Calculated properties

crystal, space group, case, theory, remark, result, measured
monoclinic YNbO4, P2/c, "biaxial ε∥ = -1%, (010) plane", HSE06@PBE, -, calculated band gap 5.4 eV, unstrained YNbO4 (C2/c): optical gap = 4.3 eV (luminescence excitation spectrum)
Li3Ti8O16, P-4m2, +3% uniaxial strain along [001], GFN1-xTB (tight binding), -, cell volume per atom 9 Å3/atom, -
α-Sn, Fd-3m, -, DFT-LDA, -, density of states within about 0.2 eV of the Fermi energy 0.054 states/eV per atom, -
tetragonal ZnSnO2, P4mm, -, PBE+D3(BJ), -, enthalpy of formation -1.1 eV per atom, -
rhombohedral SnPbSe2, R-3m, "biaxial ε∥ = -3.6%, (10-10) plane", r2SCAN meta-GGA, -, total energy per atom referenced to zero strain 20.70 meV atom⁻¹; average in-plane stress (σxx + σyy)/2 (tensile > 0) -3.341 GPa, -
tetragonal Ba3ZrTi2O9, P4/mmm, sheared by +3% between the [110] and [001] axes, DFT (PBEsol), -, CBM effective mass 0.63 m0, -
tetragonal Sr2AlTaO6, P4/mmm, pressure: 8 GPa, DFT (PBEsol), -, cell volume per atom 12 Å3/atom, -
monoclinic Ge5SiP6, Cm, -, DFT-LDA, doubtful: the gap is so narrow that the bands may be inverted, reciprocal of the direction-averaged inverse hole effective mass 0.257 m0, -
tetragonal ordered CoS0.5Se0.5, P4mm, -, r2SCAN meta-GGA, doubtful, total magnetic moment per atom 0.2 μB/atom, -
orthorhombic Pb2ScNbO6, Amm2, in the Pb2InNbO6 lattice, DFT (PBE), -, calculated minimum direct band gap 2.797 eV, "unstrained Pb2ScNbO6 (alloy, Pm-3m): band gap = 3.2 eV (optical absorption edge)"
orthorhombic CrMoN2, Pmm2, -, PET-OMat-S (machine-learned potential), -, softest optical mode frequency at q = 0 (negative if unstable) 160.6 cm-1, -
cubic LaAlO3, Pm-3m, -, MS2, -, enthalpy of formation -3.6 eV per atom, "La2Al2O6 (R-3c): formation enthalpy = -3588 kJ/mol, or -3.7185 eV/atom (298 K)"
trigonal ordered Sc0.5In0.5N, P3m1, "biaxial ε∥ = -1%, (0001) plane", WC, -, calculated minimum direct band gap 1.442 eV, -
cubic MnRh2Lu, Fm-3m, -, DFT (PBEsol), -, total magnetic moment per atom 1.1 μB/atom, -
monoclinic ordered Ge2.5Si0.5N4, Pm, "biaxial ε∥ = -2.4%, (001) plane", PET-OMat-S (machine-learned potential), -, total energy per atom referenced to zero strain 16.34 meV atom⁻¹; average in-plane stress (σxx + σyy)/2 (tensile > 0) -9.010 GPa, -
Zn6S5Se, P3m1, -, WC, -, enthalpy of formation -0.8 eV per atom, -
ordered Zr0.5Hf0.5SSe, -, "2D sheet, in the ZrPtS2Se2 lattice", optB88-vdW, -, ionization potential (IP) 5.8 eV, -
orthorhombic Ge3TiO8, Cmmm, -, DFT (PBE), -, CBM effective mass 0.20 m0, -
Fe14CoNi, Cmmm, -, EAM (force field), -, softest optical mode frequency at q = 0 (negative if unstable) 81.17 cm-1, -
orthorhombic Sr3MnTaO7, Aea2, -, PBE+U, -, largest atomic spin magnetic moment 3.900 μ_B, -
tetragonal Na3Cl2Br, I4/mmm, "biaxial ε∥ = +2%, (110) plane", DFT (PBEsol), -, softest optical mode frequency at q = 0 (negative if unstable) 57.40 cm-1; average high-frequency dielectric constant 2.660; directionally averaged long-wavelength refractive index 1.631, -
MnCoPdPt, Pmm2, on the lattice of MnCoPdNi, DFT (PBE), -, total magnetic moment per atom 1.5 μB/atom, -
orthorhombic TmDy2Ni4Si4, Immm, -, DFT (PBE), -, cell volume per atom 16 Å3/atom, -
Co2NF, P-4m2, at 5 GPa, DFT-LDA, -, calculated band gap 0.0 eV, -
Al2Cu, I4/mmm, -2% uniaxial strain along [100], EAM (force field), -, cell volume per atom 13 Å3/atom, unstrained Al2Cu (I4/mcm): volume = 14.96 Å³/atom (diffraction)
rhombohedral LiAgCl2, R-3m, [0001] axis strained uniaxially by -1%, r2SCAN meta-GGA, -, average transverse strain 0.409 %, -
trigonal Ga2NP, P-3m1, -, rev-vdW-DF2, -, enthalpy of formation 0.2 eV per atom, -
NiAs-type PtSb, P63/mmc, starting from the P63/mmc structure, DFT (PBEsol), -, density of states within about 0.2 eV of the Fermi energy 0.446 states/eV per atom; average band velocity magnitude at EF 8.054 10⁵ m/s; shear modulus (VRH average) 35.52 GPa; Young's modulus (Voigt–Reuss–Hill average) 98.38 GPa; C11 182.4 GPa; C12 123.1 GPa, -
Mg2SSe, R3m, -, PW91, -, calculated band gap 2.6 eV, -
NaLaTi2O6, P4/mmm, -, DFT-LDA, doubtful, CBM effective mass 0.58 m0, -
rhombohedral ReSSe, R3m, -, optB88-vdW, -, C13 32.04 GPa; C33 54.33 GPa; C44 12.71 GPa; VRH Poisson's ratio 0.295, -
trigonal CdZn5S6, P3m1, -, r2SCAN meta-GGA, -, calculated band gap 2.2 eV, -